Calculated properties

| formula | symmetry | case | measured | theory | result |
|---|---|---|---|---|---|
| Nb2SnS(0 1 0) surface | Imm2 | film 7.1 angstroms in thickness | - | PBE | mean density of states in a window of roughly ±0.2 eV centred on EF 0.938 states/eV per atom |
| CdGePAs | R3m | (11-20) surface, 6.1 Å film | - | PBEsol | mean density of states in a window of roughly ±0.2 eV centred on EF 0.511 states/eV per atom |
| MoSeTe | P-6m2 | arsenic incorporated on the tellurium sublattice (As_{Te}), on 1 of 8 sublattice sites | - | rev-vdW-DF2 | calculated widest band gap in the vicinity of the Fermi level 0.440 eV; calculated HOMO-LUMO gap 0.000 eV |
| Al2Cu(0 0 1) surface | P2/m | film 13.2 angstroms in thickness | - | EAM (force field) | specific surface energy 1.26 J m⁻² |
| ZrTiN | Cmmm | (100) surface, 6.9 Å film | - | r2SCAN+SOC | mean density of states in a window of roughly ±0.2 eV centred on EF 0.583 states/eV per atom |
| YAlO3 | R-3c | (11-20) surface, 10.6 Å film | - | r2SCAN | specific surface energy 1.52 J m⁻² |
| norsethite BaMgC2O6(11-20) surface | R-3m | film 7.6 angstroms in thickness | - | PBE | calculated VBM–CBM gap 3.80 eV |
| Ti2CrSi6 | C222 | - | - | PBEsol | mean density of states in a window of roughly ±0.2 eV centred on EF 0.360 states/eV per atom |
| AlN(10-10) surface | - | film 16.2 angstroms in thickness | AlN (P63mc): electron affinity = 1.9 eV | PBEsol | CBM depth below vacuum 2.97 eV |
| WS2 | P63/mmc | ultrathin sheet, 3L | WS2 (R3m): ionisation energy = 5.74 eV (film, 1 layer) | PBE | IP 5.00 eV |
| WRuP2 | Pmn21 | zirconium incorporated on the tungsten sublattice (Zr_{W}), 25% Zr doping | - | PBEsol | lattice parameter a 3.231 angstrom; cell length b 5.709 angstrom; unit-cell parameter c 6.200 angstrom; mean dopant-site bond length (CN = 6) 2.591 angstrom; ΔV/V (per-atom volumes) 4.418 % |
| In2Al2P3As | R3m | - | - | LDA | calculated widest band gap in the vicinity of the Fermi level 1.069 eV; calculated HOMO-LUMO gap 1.069 eV |
| Cs4Ba5Na3 | Amm2 | - | - | PBEsol | mean density of states in a window of roughly ±0.4 eV centred on EF 1.040 states/eV per atom; alloy formation enthalpy from the P63/mmc parent compounds CsBa2 and CsNa2 22.86 meV atom⁻¹ |
| TiSe2O6 | P21/c | - | - | SevenNet-0 (machine-learned potential) | heat of formation -1.57 eV per atom |
| PbNbO3 | Pm-3m | - | - | r2SCAN | mean density of states in a window of roughly ±0.4 eV centred on EF 0.371 states/eV per atom; Voigt–Reuss–Hill shear modulus 41.66 GPa; E_VRH 116.7 GPa; elastic stiffness coefficient c11 346.2 GPa; elastic stiffness coefficient c12 119.4 GPa; elastic stiffness coefficient c44 18.01 GPa |
| L12 TiNi3(1 1 1) surface | Pm-3m | film 4.1 angstroms in thickness | - | r2SCAN | specific surface energy 2.35 J m⁻² |